Simulation summary

Compound	Space group	System	Theory	Calculated minimum vertical band gap [eV]	experiment
Cu2GaAlO4	P-3m1	+2.4% biaxial strain in the (0001) plane	DFT-HSE06	4.196	-
CsGeI3	Pnma	-	DFT-r2SCAN	2.584	CsGeI3 (R3m): band gap 1.6 eV